Simulation summary

Calculations on MgCdHg4Te6 (P3m1) with DFT (PBEsol) yield a bulk modulus of 41 GPa. With DFT (r2SCAN), we obtain for wurtzite BeTe (P63mc) an atomic volume of 22.7 Å³/atom. Calculations on Y2TiNbGe2 (P-4m2) with DFT (PBEsol) yield an atomic volume of 20.4 Å³/atom. Calculations on NaLuPo2 (R-3m) (+1.6% uniaxial strain along [11-20]) with DFT (PBEsol) yield an atomic volume of 32.3 Å³/atom. Calculations on NbNiGe (I4/mmm) with MACE-MPA-0 (machine-learned potential) yield a c44 of 61.10 GPa, a VRH Poisson's ratio of 0.334, a speed of sound (longitudinal, polycrystalline) of 5.709 km/s, a S-wave velocity of the polycrystalline material of 2.849 km/s and a Debye characteristic temperature from elastic data of 390.8 K. With SevenNet-l3i5 (machine-learned potential), we obtain for In4AsBi3 (R3m) (remark: without LO-TO splitting) a top zone-centre optical mode of 194 cm^-1. With PET-OMat-S (machine-learned potential), we obtain for Ga2AlNAs2 (I-4m2) (at 5 GPa) a lowest ω_opt(Γ) (< 0 if imaginary) of 67.78 cm^-1. With DFT (r2SCAN), we obtain for ordered In0.5Al0.25Ga0.25S (Cm) (+0.5% biaxial strain in the (010) plane) a first-shell S bond distance (max.) of 2.311 Å and a strain perpendicular to the (010) plane of -0.189 %. With SevenNet-0 (machine-learned potential), we obtain for ScCuGe (P-62m) an E_form of -0.69 eV atom⁻¹. Calculations on K2TaSCl5 (I4mm) (on the lattice of Rb2TaSCl5) with HSE06+BSE yield an exciton binding energy (lowest direct state) of 1.920 eV and an energy of the first bright exciton of 2.302 eV. With hybrid DFT (HSE06), we obtain for Cu2InGaS4 (I-4) an E_form of -0.67 eV atom⁻¹. With hybrid DFT (HSE06), we obtain for ordered CdS0.8Se0.2 (R3m) (at 4 GPa) a calculated energy gap of 1.82 eV. With DFT (r2SCAN), we obtain for TiSi3C4 (R3m) a lowest ω_opt(Γ) (< 0 if imaginary) of 117.6 cm^-1, an average lattice thermal conductivity at room temperature of 136.1 W/(m K), a lattice thermal conductivity perpendicular to the c axis at room temperature of 181.2 W/(m K) and an average lattice thermal conductivity of the isotopically pure crystal at room temperature of 155.2 W/(m K). With PBEsol+DMFT, we obtain for MnRh2Ga (Fm-3m) (+1.5% uniaxial strain along [001], other dimensions held) a largest long-lived d-shell local moment in the paramagnetic state of 3.910 Bohr magnetons and a largest instantaneous d-shell moment m_inst of 4.026 Bohr magnetons. With hybrid DFT (HSE06), we obtain for ordered Zr0.5Ti0.5Zn5 (C2/m) a calculated energy gap of 0.00 eV. Calculations on Cs6OTeS (P3m1) with MACE-MPA-0 (machine-learned potential) yield a highest Γ-point phonon frequency of the simulation cell of 217.8 cm^-1. Calculations on Al7P4Sb3 (R3m) with DFT (r2SCAN) yield an E_form of -0.45 eV atom⁻¹. With vdW-DF2, we obtain for Fe3Co4Ge (P4/mmm) (at 8 GPa) a density of states N(E) averaged over approximately EF ± 0.2 eV of 0.761 states/eV per atom, a spin polarization ratio near the Fermi energy of -55.53 % and a maximum atom-resolved spin moment of 2.759 Bohr magnetons. With DFT (r2SCAN), we obtain for MgB2C2 (Pnnm) a lattice constant a of 4.616 Å, a cell parameter along the b axis of 7.204 Å, a lattice parameter c of 2.766 Å, a volumetric mass density of 2.526 g/cm³, an average nearest-neighbor distance ⟨dNN⟩ of 1.721 Å and a d_min(C–first shell) of 1.570 Å. With HSE06+D3, we obtain for ICl (Cmcm) an atomic volume of 38.8 Å³/atom. In the lab, ICl (P21/c) shows a volume of 35.72 Å³/atom (diffraction). With PET-OMat-S+D3(BJ) (machine-learned potential), we obtain for ordered In0.5Ga0.5S0.5Se0.5 (R3m) (-3% biaxial strain in the (0001) plane) an E_strained − E_unstrained of 15.13 meV/atom and an average in-plane stress (tensile positive) of -3.383 GPa. With Stillinger-Weber (force field), we obtain for Cd2Zn5Se7 (R3m) a bulk modulus of 62 GPa. With DFT (r2SCAN), we obtain for La2PtCuP2 (P-6m2) a ρ0 × λ (∥ c) of 34.47 10⁻¹⁶ Ω m². With DFT (r2SCAN), we obtain for CsAg2TlCl4 (P2/m) an E_form of -1.13 eV atom⁻¹.